Formula & Symmetry & Case & Functional & Result & experiment \\
\hline
Mo$_4$SSe$_3$Te$_4$ & Cm & at a pressure of 6 GPa & r2SCAN+rVV10 & lattice parameter along the a axis 26.41 Å; lattice parameter b 3.340 Å; cell length c 5.776 Å; density ρ 7.770 g/cc; mean NN distance 2.540 Å; minimum first-shell coordination distance d$_{min}$ of S 2.388 Å & - \\
NbCu$_3$Al & Cmcm & +1.5% uniaxial deformation along [001] & DFT (r2SCAN) & lattice parameter along the a axis 4.189 Å; lattice parameter b 15.24 Å; cell length c 4.222 Å; density ρ 7.652 g/cc; mean NN distance 2.556 Å; minimum first-shell coordination distance d$_{min}$ of Nb 2.619 Å & - \\
Pb3Be3S2Se4 & Cm & +1.5% uniaxial strain along [010] & DFT (r2SCAN) & lattice parameter along the a axis 15.16 Å; lattice parameter b 3.897 Å; cell length c 10.30 Å; density ρ 5.615 g/cc; mean NN distance 2.340 Å; minimum first-shell coordination distance d$_{min}$ of Pb 2.694 Å & - \\
SbSO & I4/mmm & at a pressure of 4 GPa & DFT (r2SCAN) & lattice parameter along the a axis 3.777 Å; cell length c 13.97 Å; density ρ 5.661 g/cc; mean NN distance 2.180 Å; minimum first-shell coordination distance d$_{min}$ of Sb 2.254 Å; longest center-to-vertex distance in the Sb coordination polyhedron 2.254 Å & - \\
Sc5Ag4In & P4/mmm & +0.75% biaxial strain in the (001) plane & DFT (r2SCAN) & lattice parameter along the a axis 3.459 Å; cell length c 17.23 Å; density ρ 6.211 g/cc; mean NN distance 2.974 Å; minimum first-shell coordination distance d$_{min}$ of In 3.096 Å; longest center-to-vertex distance in the In coordination polyhedron 3.552 Å & - \\
ZrNbSiGe & Pmmm & - & DFT (r2SCAN) & lattice parameter along the a axis 3.763 Å; lattice parameter b 3.824 Å; cell length c 4.853 Å; density ρ 6.773 g/cc; mean NN distance 2.682 Å; minimum first-shell coordination distance d$_{min}$ of Si 2.682 Å & - \\
Y$_3$Zn$_2$Ga & P$\bar{3}$m1 & - & DFT (r2SCAN) & lattice parameter along the a axis 5.042 Å; cell length c 6.184 Å; density ρ 5.698 g/cc; mean NN distance 3.029 Å; minimum first-shell coordination distance d$_{min}$ of Y 3.008 Å; longest center-to-vertex distance in the Y coordination polyhedron 3.573 Å & - \\
W$_2$V$_2$S$_5$Te$_3$ & Pm & (100)-plane biaxial strain: -1.5% & r2SCAN+D3(BJ) & lattice parameter along the a axis 5.731 Å; lattice parameter b 3.238 Å; cell length c 13.08 Å; density ρ 6.936 g/cc; mean NN distance 2.438 Å; minimum first-shell coordination distance d$_{min}$ of V 2.303 Å & - \\
YRh$_2$GaGe & P4/nmm & - & DFT (r2SCAN) & lattice parameter along the a axis 4.114 Å; cell length c 10.35 Å; density ρ 8.285 g/cc; mean NN distance 2.585 Å & - \\
Nb$_5$Cr & Cmmm & (001)-plane biaxial strain: +1% & DFT (r2SCAN) & lattice parameter along the a axis 4.753 Å; lattice parameter b 13.46 Å; cell length c 3.202 Å; density ρ 8.375 g/cc; mean NN distance 2.688 Å; minimum first-shell coordination distance d$_{min}$ of Nb 2.633 Å & - \\
C7H4Cl2O & P21 & - & r2SCAN+D3(BJ) & lattice parameter along the a axis 3.772 Å; lattice parameter b 14.88 Å; cell length c 6.110 Å; density ρ 1.696 g/cc; mean NN distance 1.253 Å; conventional unit cell angle β 92.10 ° & a = 3.809, b = 14.889, c = 6.201 Å (single crystal, 120 K, single-crystal X-ray diffraction, on the paper's own axes) \\
NbCo$_2$ & P6$_3$/mmc & (0001)-plane biaxial strain: -0.8% & DFT (PBEsol) & lattice parameter along the a axis 4.674 Å; cell length c 7.700 Å; density ρ 9.611 g/cc; mean NN distance 2.465 Å; minimum first-shell coordination distance d$_{min}$ of Co 2.322 Å; longest center-to-vertex distance in the Co coordination polyhedron 2.356 Å & - \\
In5SbAs4 & I4/mmm & at 0.5 GPa & DFT (r2SCAN) & lattice parameter along the a axis 4.073 Å; cell length c 28.81 Å; density ρ 6.918 g/cc; mean NN distance 2.820 Å; minimum first-shell coordination distance d$_{min}$ of Sb 2.880 Å; longest center-to-vertex distance in the Sb coordination polyhedron 3.027 Å & - \\
Sr$_2$CrTaO$_6$ & Fm$\bar{3}$m & ferromagnetic configuration & DFT (r2SCAN) & lattice parameter along the a axis 7.904 Å; density ρ 6.782 g/cc; mean NN distance 2.139 Å & Sr2CrTaO6 (Fm-3m): a = 7.883 Å (295 K, neutron powder diffraction) \\
Sr2NbO4 & I4/mmm & - & DFT (r2SCAN) & lattice parameter along the a axis 4.021 Å; cell length c 12.64 Å; density ρ 5.398 g/cc; mean NN distance 2.142 Å & - \\
Cu$_2$HgGeSe$_3$Te & Cm & +3.6% uniaxial deformation along [010] & DFT (r2SCAN) & lattice parameter along the a axis 8.369 Å; lattice parameter b 8.627 Å; cell length c 6.869 Å; density ρ 6.394 g/cc; mean NN distance 2.477 Å; minimum first-shell coordination distance d$_{min}$ of Cu 2.421 Å & - \\
Fe$_5$Al$_3$ & Cmmm & +0.75% uniaxial deformation along [001] & DFT (PBEsol) & lattice parameter along the a axis 5.601 Å; lattice parameter b 7.970 Å; cell length c 4.006 Å; density ρ 6.690 g/cc; mean NN distance 2.421 Å; minimum first-shell coordination distance d$_{min}$ of Fe 2.411 Å & - \\
Pb2CdS2Se & Imm2 & - & hybrid DFT (HSE06) & lattice parameter along the a axis 4.096 Å; lattice parameter b 6.002 Å; cell length c 12.44 Å; density ρ 7.275 g/cc; mean NN distance 2.810 Å; minimum first-shell coordination distance d$_{min}$ of S 2.702 Å & - \\
Mo$_2$O$_2$ICl$_7$ & P1 & - & r2SCAN+rVV10 & lattice parameter along the a axis 6.287 Å; lattice parameter b 6.495 Å; cell length c 7.936 Å; density ρ 3.433 g/cc; mean NN distance 2.130 Å; minimum first-shell coordination distance d$_{min}$ of Cl 2.290 Å & - \\
Hf$_2$MnRh & P4/mmm & - & DFT (r2SCAN) & lattice parameter along the a axis 3.186 Å; cell length c 6.381 Å; density ρ 13.20 g/cc; mean NN distance 2.739 Å & - \\
C24H20ClNO2S2 & P-1 & - & rVV10 & lattice parameter along the a axis 9.154 Å; lattice parameter b 9.508 Å; cell length c 13.11 Å; density ρ 1.437 g/cc; mean NN distance 1.197 Å & a = 9.198, b = 9.549, c = 13.271 Å (single crystal, 150 K, single-crystal X-ray diffraction, on the paper's own axes) \\
Au$_6$In$_2$Sn & C2/m & - & DFT (r2SCAN) & lattice parameter along the a axis 4.906 Å; lattice parameter b 17.03 Å; cell length c 4.890 Å; density ρ 14.09 g/cc; mean NN distance 2.794 Å; conventional unit cell angle β 118.0 ° & - \\
TaNbW$_6$ & P4/mmm & (001)-plane biaxial strain: +1% & DFT (r2SCAN) & lattice parameter along the a axis 4.572 Å; cell length c 6.339 Å; density ρ 17.25 g/cc; mean NN distance 2.781 Å; minimum first-shell coordination distance d$_{min}$ of W 2.780 Å; longest center-to-vertex distance in the W coordination polyhedron 2.783 Å & - \\
L12 TiPd$_3$ & Pm$\bar{3}$m & - & DFT (r2SCAN) & lattice parameter along the a axis 3.893 Å; density ρ 10.33 g/cc; mean NN distance 2.753 Å & a = 3.82 Å (diffraction) \\